DFT results

DFT (r2SCAN) run on MoRhNi2 (space group P4/mmm) finished: volume per atom = 12.5 Å3/atom
vdW-DF2 run on cubic SiF4 (space group I-43m, No. 217) finished: volume per atom = 15.3 Å3/atom; vs measured: volume 15.83 Å³/atom (diffraction)